Within r2SCAN, Ga2Zr3N2 [P-6m2, no. 187] is found to have a formation energy of -1.20 eV/atom. CaHg5Zn2S8 [P-42m] was studied in r2SCAN, where its volume equals 24.7 Å³/atom. The (10-10) surface plane of Al12Ru4Y3 [P6_3/mmc, no. 194] was studied in RPBE, where its adsorption energy of N by RPBE equals -1.06 eV. AlB31N32 [P-43m, no. 215] was studied in r2SCAN, where its bulk modulus equals 381 GPa. SnS [Pmn2_1, no. 31] was studied in HSE06+D3, where its volume equals 24.7 Å³/atom. When SnS (Pnma) is measured, the volume is 24.31 Å³/atom (diffraction). Ra2Ba2O(O2)3 [C2/m] was studied in r²SCAN+rVV10, where its shear modulus equals 38 GPa and its Young's modulus equals 97 GPa. CaGeN2 [I-42d, no. 122] was studied in r2SCAN, where its density equals 4.42 g/cm³ and its energy above competing phases equals 9 meV/atom. Within the study of doping limits (r²SCAN, against HSE06's band edges), Cu3SbS4 [Pmn2_1, no. 31] is found to have a p-type doping limit above the valence-band top of -1.30 eV.